Computed values

compound; symmetry; system; functional; remark; result; measured
TiPt2S2Se4; Cm; +3% shear deformation between [100] and [010]; rev-vdW-DF2; -; "elastic strain energy 2.542 meV per atom; shearing stress (τ) 1.316 GPa"; -
GaSe2; P1; -; DFT (r2SCAN); -; atomic volume 26.0 Å^3/atom; -
K2PtI6 (potassium hexaiodoplatinate(IV)); P4/mnc; -; HSE06@PBE; -; theoretical band gap 1.35 eV; optical gap 1.36 eV (powder)
FePSe; P21/c; -; hybrid DFT (HSE06); -; electron effective mass m* 2.47 m_e; -
Y2Pb; P4/nmm; -; DFT (PBEsol); -; bulk modulus B0 59 GPa; -
RuCo2Ni2Al5; R3m; -; DFT (LDA); -; magnetic moment per atom 0.03 μ_B/atom; -
NbW3Se8; Imm2; -; r²SCAN+rVV10; doubtful: it includes the strain energy of another functional's geometry; formation energy per atom -0.69 eV/atom; -
CaCuFeGe2; I-4m2; -1.2% biaxial strain in the (001) plane; MN15-L; not the ground state; theoretical band gap 0.00 eV; -
Rb2TiBrCl5; I4mm; +2.25% uniaxial strain along [110]; hybrid DFT (HSE06); -; atomic volume 30.1 Å^3/atom; -
Cu3Se2; R32; +3.6% biaxial strain in (0001), no Poisson relaxation; AM05; -; density of states within about 0.2 eV of the Fermi energy 0.842 states/eV per atom; -
CuInSb; I4mm; fixed AgInSb cell; LDA+SOC; -; density of states within about 0.2 eV of the Fermi energy 0.459 states/eV per atom; -
In5AlP6; Pm; fixed In5AlAs6 cell; vdW-DF; -; theoretical minimum direct band gap 0.476 eV; -
MgBiSeS; R3m; -; PET-OMat-S (machine-learned potential); without LO-TO splitting; highest-frequency Γ mode without LO–TO splitting 244 1/cm; -
Mg2SnSiN4; I-42m; under 1.5 GPa; PBEsol+D3; -; mh* (harmonic average over directions) 1.324 m_e; -
BiO2 (bismuth tetroxide); C2/c; -; DFT (PBEsol); -; Debye temperature from elastic constants 298.3 K; -
SrGe2Se3; Immm; -; DFT (PBEsol); -; formation energy per atom -0.77 eV/atom; -
HfIrGa5; P4/mmm; -; DFT (PBEsol); without LO-TO splitting; highest-frequency Γ mode without LO–TO splitting 250 1/cm; -
In2SnGeGa2Se6; Amm2; -; DFT (r2SCAN); -; atomic volume 23.9 Å^3/atom; -
Ca2MnSe3; Cmcm; spin-polarized, FM; DFT (PBEsol); -; largest on-site spin moment 3.959 Bohr magnetons; -
NaSrSb; P63/mmc; +1% uniaxial strain along [1-100], other dimensions held; hybrid DFT (HSE06); -; "avg. NN distance rNN 3.336 Å; distance from antimony to the closest atom in its first coordination shell 3.278 Å; first-shell Sb bond distance (max.) 3.738 Å"; -
MnGa2Al6; P-62m; -; BLYP; doubtful: it includes the strain energy of another functional's geometry; formation energy per atom -0.05 eV/atom; -
BaSrLa2N2O2; R3m; R3m atomic arrangement with 10% mixed pairs; hybrid DFT (HSE06); -; energy per atom referenced to the R3m-ordered phase with 40% unlike pairs 46.06 meV per atom; -
FeZn2Al6; P-62m; -; hybrid DFT (HSE06); doubtful: it includes the strain energy of another functional's geometry; formation energy per atom 0.05 eV/atom; -
C4H2N2O4; P2_1/c; -; SevenNet-0+D3(BJ) (machine-learned potential); doubtful: it relaxed to a cell whose proportions differ from the given one's by over 8%; atomic volume 9.9 Å^3/atom; volume 10.12 Å³/atom (293 K, diffraction)
hexagonal MnNiSi; -; under 3 GPa; DFT (PBEsol); -; "density of states within about 0.2 eV of the Fermi energy 0.623 states/eV per atom; spin polarization ratio near the Fermi energy -10.43 %; largest on-site spin moment 2.212 Bohr magnetons; MAE (positive for easy axis) 0.001 meV per atom; uniaxial magnetocrystalline anisotropy constant Ku (positive for easy axis) 0.009 MJ/m³; local orbital moment on the most magnetic species 0.011 Bohr magnetons"; -
NiSbSe4; C2/m; -; r²SCAN+rVV10; -; atomic volume 22.4 Å^3/atom; -
Cd2Sn2TeSSe2; Cm; -; rev-vdW-DF2; -; average distance from the Cd site to its first coordination shell 2.809 Å; -
S; P3221; +1.5% biaxial strain in the (11-20) plane; TASK; doubtful; electron effective mass m* 0.86 m_e; -
Cs3Rb2CuBiSb; R3m; -; DFT (r2SCAN); -; formation energy per atom -0.47 eV/atom; -
C2H6IN; Pbca; -; PET-OMAD-S+D3(BJ) (machine-learned potential); doubtful: it relaxed to a cell whose proportions differ from the given one's by over 8%; formation energy per atom -0.11 eV/atom; -
Sn2HfGe3Se12; P1; -; MACE-MPA-0 (machine-learned potential); -; lowest optical phonon frequency at Γ (imaginary shown as negative) 24.65 1/cm; -
W2VS4Se2; P3m1; AFM, alternating (0001) planes; r²SCAN+D3(BJ); doubtful: it includes the strain energy of another functional's geometry; energy relative to the ferromagnetically initialized configuration 0.08 meV per V atom; -